DFT results

Measurements on Ga3Ti (I4/mmm) find a volume of 15.67 Å³/atom (diffraction). D022-Ga3Ti was studied in PBE, where its V/N equals 16 Å3/atom.
Within PET-OMAD-S (machine-learned potential), LaAgPbSb (space group P4/nmm) is found to have a wavenumber of the lowest-lying optical phonon at the Brillouin zone centre (negative if imaginary) of 34.40 cm^-1.
Within PBE, rhombohedral Al2In2O3S3 (space group R3) (pressure: 15 GPa) is found to have a mean density of states in a window of roughly ±0.2 eV centred on EF of 0.169 states/eV per atom.
As measured, NiLa2O4 (I4/mmm) has a = 3.855, c = 12.652 Å (K2MgF4 type). As measured, NiLa2O4 (Fmmm) has a density of 7.02 g/cm³ (powder, 298 K, from literature cell parameters, X-ray density). K2NiF4-type NiLa2O4 was studied in PBEsol, where its a equals 3.755 Å, its unit-cell parameter c equals 12.80 Å, its theoretical density equals 7.368 g/cc and its average nearest-neighbor distance ⟨dNN⟩ equals 2.133 Å.
Within PBEsol, BaPtSb (space group P-6m2) is found to have a ΔEf of -0.9 eV/atom.
A freestanding sheet of WSeTe (+1.2% in-plane biaxial strain) was studied in rev-vdW-DF2 (remark: without LO-TO splitting), where its highest phonon wavenumber at q = 0 (without LO–TO splitting) equals 270 cm^-1.
Within r2SCAN+D3(BJ), monoclinic PtHfSe4 (space group C2/m) is found to have an a of 13.49 Å, a lattice parameter b of 3.720 Å, a unit-cell parameter c of 6.202 Å, a theoretical density of 8.061 g/cc, an average nearest-neighbor distance ⟨dNN⟩ of 2.564 Å and a lattice angle β of the conventional cell of 114.1 °.
Within PBEsol+D3, Mg5ZnO6 (space group C2/m) (-3% biaxial strain in the (001) plane, other dimensions held) is found to have an E(ε) − E(0) of 23.87 meV/atom and an average in-plane stress (tensile positive) of -14.61 GPa.
monoclinic ordered W0.5Mo0.5O2 (space group Cm) (pressure: 4.5 GPa) was studied in PBE+D3(BJ), where its distance from Mo to its farthest first-shell neighbor equals 2.051 Å and its change in cell volume equals -5.691 %.
Within PBEsol, C54 titanium disilicide (space group Fddd) is found to have a distance from Ti to its farthest first-shell neighbor of 2.754 Å.
Within PBEsol, rhombohedral GaLi4BSb2 (space group R-3m) (pressure: 6 GPa) is found to have a mean density of states in a window of roughly ±0.4 eV centred on EF of 0.227 states/eV per atom.
Within PBEsol+D3(BJ), monoclinic ordered In0.75Al0.25N (space group Pm) (under biaxial strain of +3% in the (001) plane) is found to have a calculated minimum direct band gap of 0.250 eV.